First-principles data

Compound	Space group	System	Theory	Remark	Volume [A^3/atom]	experiment
VSe2	R3m	at 2 GPa	rVV10	-	20.0	-
Cs₂LiInF₆	P3̄m1, #164	-	PET-OMAD-S (machine-learned potential)	-	18.3	-
ZrSiO4	I41/amd	+2% biaxial strain in the (110) plane	rigid-ion Morse (force field)	-	11.1	unstrained ZrSiO4 (I41/amd): volume 10.88 Å³/atom (diffraction)
Rb2InBiI6	R3	at 2 GPa	hybrid DFT (HSE06)	-	42.7	-
NaGaSTe	Cc, #9	-	DFT (r2SCAN)	-	27.7	-
Ti₂Pb	Cmcm, #63	-	hybrid DFT (HSE06)	doubtful: it relaxed to a cell whose proportions differ from the given one's by over 8%	18.9	-
AlGa₂AsO₇	Cm, #8	-	SevenNet-0 (machine-learned potential)	-	11.7	-
ZrScRh₁₀	C2/m, #12	-	DFT (PBEsol)	-	14.4	-
Ca₂CoPt₃	C2/m, #12	-	DFT (r2SCAN)	-	18.0	-
Cu2InMnSe4	I-42m	-	DFT (PBEsol)	-	22.5	-
SrNiSO₆	P312, #149	-	hybrid DFT (HSE06)	-	11.3	-
MoRu₅	P6̄2m, #189	-	DFT (r2SCAN)	-	13.8	-
rhombohedral germanium telluride	-	-	DFT (r2SCAN)	-	28.0	GeTe (Fm-3m): volume 27.16 Å³/atom (diffraction)
chalcopyrite lithium gallium selenide	-	-	r2SCAN+D4	-	23.0	LiGaSe2 (Pna21): volume 22.98 Å³/atom (diffraction)
CaAlSi	Imma, #74	-	SG4	-	19.0	-
In₅GaS₈	I4̄, #82	P = 6 GPa	r2SCAN+SOC	-	20.0	-
YScSn2	Pm	-	HSE03	-	25.7	-
2H-tungsten diselenide	-	-	DFT-LDA	-	19.5	volume 20.26 Å³/atom (diffraction)
ScTi₂RuN	I4/mcm, #140	-	rSCAN	-	14.3	-
CdHg₂ZnTe₂S₂	Amm2, #38	-	hybrid DFT (HSE06)	-	28.8	-
Rb₃KN₄F₂	Cm, #8	-	DFT (r2SCAN)	-	20.7	-
BaMg3Se4	P63/mmc	-	optB88-vdW	-	24.8	-
YHfAu₂Ge₂	P3̄m1, #164	-	DFT (r2SCAN)	doubtful: it relaxed to a cell whose proportions differ from the given one's by over 8%	20.0	-
TiV₂RuN₂	Imm2, #44	-	r2SCAN+SOC	-	10.9	-